DFT results

orthorhombic K2CuNbS4 (Fddd, No. 70) was studied in HSE06, where its calculated minimum direct band gap equals 3.21 eV.
rhombohedral HoAgSe2 (R-3m, No. 166) was studied in HSE06 (remark: 4f levels left out), where its calculated minimum direct band gap equals 2.85 eV.
Within HSE06, tetragonal lithium thulium oxide (I41/amd, No. 141) (remark: 4f levels left out) is found to have a calculated minimum direct band gap of 6.05 eV.
monoclinic ordered Na0.4Li0.6N3 (C2/m, No. 12) was studied in HSE06, where its calculated minimum direct band gap equals 5.20 eV.
NaMgCd3P3 (R-3m) was studied in HSE06, where its calculated minimum direct band gap equals 0.91 eV.
In experiments on LiBr (rock salt, Fm-3m), the band gap is 7.6 eV (mostly low-temperature values). rock-salt lithium bromide (Fm-3m, No. 225) (spin polarization neglected) was studied in r2SCAN, where its calculated minimum direct band gap equals 5.87 eV.
MoSCl (P-1) was studied in HSE06, where its calculated minimum direct band gap equals 1.69 eV.
Experimentally, Be2SiO4 (R-3) has a band gap of 8.5 eV (single crystal, 300 K, estimate from VUV reflection and luminescence excitation spectra). Experimentally, Be2SiO4 (phenakite, R-3) has a density of 2.98 g/cm³ (measured specific gravity). Be2SiO4 (I-4) was studied in HSE06, where its calculated minimum direct band gap equals 8.33 eV, its crystallographic density Dx equals 3.07 g/cm³ and its energy relative to competing phases equals 111 meV atom⁻¹.
KVF3 (P63/mmc) was studied in r²SCAN+U, where its calculated minimum direct band gap equals 2.88 eV.
Within r²SCAN+rVV10, tetragonal AgTeBr (P41, No. 76) is found to have a calculated minimum direct band gap of 1.30 eV.
Within HSE06, Ag2La2Ti3O10 (I4/mmm) is found to have a calculated minimum direct band gap of 3.73 eV.
monoclinic TmScTeS2 (C2/m, No. 12) was studied in HSE06 (remark: 4f levels left out), where its calculated minimum direct band gap equals 2.40 eV.
Within r²SCAN+U, orthorhombic manganese(II) carbonate (Pnma, No. 62) is found to have a calculated minimum direct band gap of 3.78 eV.
Within HSE06, trigonal LuAl3Se6 (P-31m, No. 162) is found to have a calculated minimum direct band gap of 1.82 eV.
As measured, MnSe (P63mc) has a band gap of 3.5 eV (nanostructure, optical gap). MnSe (P63mc) was studied in HSE06, where its calculated minimum direct band gap equals 3.32 eV.
When Ge2SeS (alloy, Pnma) is measured, the smallest direct gap is 1.38 eV (polarised absorption and photoreflectance). Ge2SeS (R3m) was studied in HSE06, where its calculated minimum direct band gap equals 0.89 eV.
Within HSE06, cubic Sr2GaAsO6 (Fm-3m, No. 225) is found to have a calculated minimum direct band gap of 2.00 eV.
Within HSE06, LaVOSe2 (C2/m) is found to have a calculated minimum direct band gap of 0.82 eV.
Within r²SCANh, monoclinic RbBiW2O8 (C2/c, No. 15) is found to have a calculated minimum direct band gap of 3.94 eV, a calculated electronic band gap Eg with SOC included of 3.55 eV, a crystallographic density Dx of 7.88 g/cm³ and an energy relative to competing phases of -13 meV atom⁻¹.
Within r2SCAN, orthorhombic ordered K0.25Li0.75I (Pmn21, No. 31) is found to have a calculated minimum direct band gap of 4.62 eV.
Within HSE06, cubic Cs3SbTe4 (I-43m, No. 217) is found to have a calculated minimum direct band gap of 1.64 eV.
As measured, AgAlS2 (I-42d) has a band gap of 3.13 eV (single crystal, room-temperature gap). As measured, AgAlS2 (chalcopyrite, I-42d) has a density of 3.94 g/cm³. Within HSE06, trigonal silver aluminium sulfide (P3m1, No. 156) is found to have a calculated minimum direct band gap of 2.94 eV, a crystallographic density Dx of 4.49 g/cm³ and an energy relative to competing phases of 75 meV atom⁻¹.
Within r²SCAN+rVV10, monoclinic RbHgSbSe3 (P21/c, No. 14) is found to have a calculated minimum direct band gap of 1.66 eV.
orthorhombic Na2BeH4 (Fddd, No. 70) was studied in HSE06, where its calculated minimum direct band gap equals 6.12 eV.
triclinic H2Cl2O5 (P1, No. 1) was studied in PBE+D3, where its calculated minimum direct band gap equals 3.37 eV.
rhombohedral K2Hf4O9 (R-3m, No. 166) was studied in r2SCAN, where its calculated minimum direct band gap equals 3.91 eV.
Within HSE06, cubic Rb2LiLuF6 (Fm-3m, No. 225) is found to have a calculated minimum direct band gap of 9.06 eV, a crystallographic density Dx of 4.95 g/cm³ and an energy relative to competing phases of 19 meV atom⁻¹.
orthorhombic Cs3Co2O5 (P212121, No. 19) was studied in HSE06, where its calculated minimum direct band gap equals 2.77 eV and its crystallographic density Dx equals 4.77 g/cm³.
Within HSE06, monoclinic TlIn5S8 (C2/m, No. 12) is found to have a calculated minimum direct band gap of 2.67 eV.
orthorhombic MnHfO3 (Pnma, No. 62) was studied in HSE06, where its calculated minimum direct band gap equals 4.87 eV.
In experiments on Bi2O3 (β, tetragonal, P-421c), the band gap is 2.58 eV. Within HSE06, bismite (bismuth(III) oxide) is found to have a calculated minimum direct band gap of 3.59 eV.
monoclinic Na3BiSnO5 (C2/m, No. 12) was studied in HSE06, where its calculated minimum direct band gap equals 3.79 eV.